Computed values

Q: What does DFT-LDA give for hexagonal La1 Ni1 Sb1 [P63/mmc]?
A: The density of states within about 0.4 eV of the Fermi energy is 0.617 states/eV per atom.

Task: estimate the rev-vdW-DF2 result for hafnium incorporated on the zirconium sublattice (Hf_Zr) (site 2 of 3) in trigonal As2 Sb2 Ti1 Zr3 [P3m1] (1 in every 12 substituted).
Answer: density of states within about 0.4 eV of the Fermi energy 0.393 states/eV per atom

Q: What does r2SCAN meta-GGA give for a neutral Hf vacancy in Hf2Ti2Al3 [Cmmm] (28-atom cell)?
A: The density of states within about 0.4 eV of the Fermi energy is 0.675 states/eV per atom.

Task: estimate the vdW-DF-C09 result for a neutral Rh-on-Ca antisite in Ca2Rh3P [R-3m] (24-atom cell).
Answer: density of states within about 0.4 eV of the Fermi energy 0.712 states/eV per atom

Q: What does DFT (PBEsol) give for a neutral nitrogen vacancy defect (Vac_N) in tetragonal Ca2 Cu1 Ir1 N1 [P4/mmm] (30 atoms/cell)?
A: The density of states within about 0.4 eV of the Fermi energy is 0.381 states/eV per atom.

Task: estimate the r2SCAN meta-GGA result for cubic Ir1 Ta3 [Pm-3n].
Answer: density of states within about 0.4 eV of the Fermi energy 0.482 states/eV per atom

Q: What does optPBE-vdW give for platinum incorporated on the cobalt sublattice (Pt_Co) (6-fold site) in monoclinic Co7 Mn2 Nb3 [C2/m] (1 in every 21 substituted)?
A: The density of states within about 0.4 eV of the Fermi energy is 1.432 states/eV per atom, the spin polarization near the Fermi level is -3.60 %, the total spin magnetic moment of the cell is 12.5 Bohr magnetons and the largest local spin magnetic moment μ_spin is 2.174 Bohr magnetons.

Q: What does DFT (PBEsol) give for mercury incorporated on the indium sublattice (Hg_In) (site 3 of 3) in orthorhombic Ga2 In5 Sb7 [F222] (1 in every 15 substituted)?
A: The density of states within about 0.4 eV of the Fermi energy is 0.418 states/eV per atom.

Q: What does HSEsol give for magnesium incorporated on the zinc sublattice (Mg_Zn) in tetragonal La3 Sr1 Zn2 [P4/mmm] (1 in every 8 substituted)?
A: The density of states within about 0.4 eV of the Fermi energy is 0.884 states/eV per atom.

Task: estimate the optB88-vdW result for a neutral Pt vacancy (site 5 of 5) in Pt5SSe8Te [P3m1] (45-atom cell).
Answer: density of states within about 0.4 eV of the Fermi energy 0.309 states/eV per atom

Q: What does DFT (PBEsol) give for S substituting for N (site 1 of 2) in Y5TiN6 [C2/m] (1 in 18)?
A: The density of states within about 0.4 eV of the Fermi energy is 0.200 states/eV per atom.

Q: What does HSEsol give for a neutral Ti interstitial in HfTiNi2Ge4 [P4mm] (32-atom cell)?
A: The density of states within about 0.4 eV of the Fermi energy is 0.474 states/eV per atom.

Q: What does v2-sregTM give for AlB2-type chromium diboride?
A: The density of states within about 0.4 eV of the Fermi energy is 0.514 states/eV per atom, the spin polarization near the Fermi level is 49.04 % and the largest local spin magnetic moment μ_spin is 1.807 Bohr magnetons.
Measurements on it find an ordered moment of 0.5 μB (for Cr, in a cycloidal order, by neutron scattering, on a very thin sample).

Task: estimate the r2SCAN+rVV10 result for tetragonal Ba1 Ge2 Ni1 Ru1 [I-4m2].
Answer: density of states within about 0.4 eV of the Fermi energy 0.346 states/eV per atom

Task: estimate the N12 result for TiPd7 [I4/mmm] (remark: doubtful).
Answer: density of states within about 0.4 eV of the Fermi energy 0.845 states/eV per atom

Q: What does WC give for monoclinic C8 Si7 Ta1 [Cm]?
A: The density of states within about 0.4 eV of the Fermi energy is 0.165 states/eV per atom.